Calculated properties

Crystal  Space group  Case  Functional  Remark  Calculated min. direct gap [eV]  observed
SiPSe3  P21/c  -  PBEsol  -  1.315  -
PbK4I6  Pbam  +3% uniaxial strain along [001]  HSE06@PBE  -  3.784  -
Ca3SiSe  P3m1  -  PBE  -  0.818  -
zinc-blende cadmium selenide  F-43m  -  PBEsol  -  0.445  band gap 1.7 eV (sphalerite, 300 K, direct)
lithium bismuthate (LiBiO3)  R-3c  -2% biaxial strain in the (0001) plane  HSE06@PBE  -  1.899  unstrained LiBiO3 (Pccn): optical gap 1.7 eV (diffuse reflectance)
NiLuP  F-43m  -  PBE  -  1.097  -
Al2ScInO6  I-42m  -  RPBE  -  1.645  -
wurtzite GaP  P63mc  -  HSEsol  -  2.015  GaP (P63mc): band gap 2.19 eV (nanostructure, film, 10 K, photoluminescence excitation)
tetragonal BaTiO3  P4mm  +0.8% uniaxial strain along [001]  HSE06  -  3.843  unstrained BaTiO3 (tetragonal, P4mm): smallest direct gap 3.05 eV (single crystal, 298 K, from k^2 extrapolation, optical absorption edge)
ZnCdSe2  Cm  -1.6% biaxial strain in the (001) plane  HSE06@PBE  -  1.784  unstrained ZnCdSe2 (alloy, F-43m): band gap 2.1 eV (experimental value quoted from Adachi's 2009 compilation)
SnGeSi4N8  Pm  -  PBEsol  -  2.811  -
ZnSn2F6  Immm  -  PBE  -  3.264  -
MoWSe4  -  free-standing 2D crystal, +3% biaxial strain in its plane  PBEsol  -  1.304  -
SnCdLi2S4  Pmn2_1  +3.6% biaxial strain in the (001) plane, other dimensions held  PBE0@PBE  -  3.466  unstrained SnCdLi2S4 (Pmn21): band gap 3.26 eV (powder, diffuse reflectance)
TiSiO4  Cmmm  +3% uniaxial strain along [001]  GW (G0W0 from PBE)  -  2.860  -
Ga3PAs2  P3m1  -  HSE06@PBE  -  1.283  -
zinc-blende ZnTe  -  +1.5% biaxial strain in the (001) plane, other dimensions held  HSE06  -  1.791  unstrained ZnTe (F-43m): band gap 2.28 eV (298 K)
germanium monosulfide (GeS)  Fm-3m  on the lattice of GeSe  PBEsol  doubtful: the gap is so narrow that the bands may be crossed or inverted  0.054  unstrained GeS (Pnma): smallest direct gap 1.6 eV (single crystal, room-temperature absorption)
Sn2ZrBa3O9  Cmmm  on the lattice of Ba3ZrTi2O9  PBEsol  -  3.270  -
rock-salt magnesium selenide  Fm-3m  -  GW (G0W0 from PBE)  -  3.633  MgSe (zinc blende, F-43m): band gap 4.05 eV (300 K)
GaInP2  P3m1  -  HSE06  -  1.359  Ga0.5In0.5P (alloy, F-43m): band gap 1.9 eV (298 K, direct, disordered, lattice-matched to GaAs, spectroscopic ellipsometry)
Ca2BiTaO6  I4/m  at 10 GPa  PBE  -  2.400  -
AlGaIn2S6  P-6m2  -  vdW-DF-C09  doubtful: the gap is so narrow that the bands may be crossed or inverted  0.096  -
BiNaTe2  I4_1/amd  +6.75% shear strain between [110] and [001]  PBEsol+D3(BJ)  doubtful: the cells may differ in a second way, such as a distortion that only some of them made, so their differences needn't come from the stated change  0.632  -